First-principles data

VFe4Pt5 (P4/mmm) by SevenNet-l3i5 (machine-learned potential) -> formation energy -0.33 eV atom⁻¹
IrTa4 (#87) by PET-OMAD-S (machine-learned potential) -> formation energy -0.27 eV atom⁻¹
In3GaP2Sb2 (Amm2) by GAM -> formation energy -0.02 eV atom⁻¹
Sc2SeS (#160) by PBEsol -> formation energy -1.89 eV atom⁻¹
BiLi6La6Sb7 (#146) by PBEsol -> formation energy -0.89 eV atom⁻¹
Sn3SiO8 (#21) by r2SCAN -> formation energy -1.95 eV atom⁻¹
AuHf (P4/nmm) by PBEsol -> formation energy -0.58 eV atom⁻¹
Sn7GeTe8 (#8) by rev-vdW-DF2 -> formation energy -0.25 eV atom⁻¹
Ge2Mg2Se2STe (#8) by r2SCAN -> formation energy -0.70 eV atom⁻¹
RhSbS (P213) by PBEsol -> formation energy -0.65 eV atom⁻¹
Pt3RhNb4 (#123) by PET-OMAD-S (machine-learned potential) -> formation energy -0.59 eV atom⁻¹
Ru5IrTa2Si4 (#139) by MACE-MPA-0 (machine-learned potential) -> formation energy -0.57 eV atom⁻¹
Sr2Bi2O4BrCl (Pm) by MACE-MPA-0 (machine-learned potential) -> formation energy -2.14 eV atom⁻¹
Ga4La3 (#71) by BLYP -> formation energy -0.62 eV atom⁻¹
Ga3InPAs3 (#1) by PBEsol (remark: doubtful: it relaxed to a cell whose proportions differ from the given one's by over 8%) -> formation energy -0.28 eV atom⁻¹
tetragonal strontium titanium trioxide (#140) by HSE06 -> formation energy -3.32 eV atom⁻¹; vs expt.: SrTiO3 (perovskite, Pm-3m): formation enthalpy -1653 kJ/mol, or -3.427 eV/atom (galvanic cell measurements)
SnAuPd4 (#12) by r²SCAN+D3(BJ)-ATM -> formation energy -0.36 eV atom⁻¹
AlPdCoSc (#216) by SevenNet-l3i5 (machine-learned potential) -> formation energy -0.71 eV atom⁻¹
Cu2Pt3Fe4 (#12) by BEEF-vdW (remark: doubtful: it includes the strain energy of another functional's geometry) -> formation energy -0.07 eV atom⁻¹
Ni3CoFe (#107) by r2SCAN -> formation energy -0.02 eV atom⁻¹
Pb2SrC3O9 (#5) by HSE06 -> formation energy -1.73 eV atom⁻¹
aluminum orthoarsenate (#65) by HSE06 (remark: doubtful: it includes the strain energy of another functional's geometry) -> formation energy -2.08 eV atom⁻¹; vs expt.: AlAsO4 (P3121): formation enthalpy -1431.1 kJ/mol, or -2.4721 eV/atom (298.15 K)
Pd2Co3 (#194) by AM05 -> formation energy 0.10 eV atom⁻¹
GeBiTe3 (P-31m) by PET-MAD-S 1.6+D3(BJ) (machine-learned potential) -> formation energy -0.22 eV atom⁻¹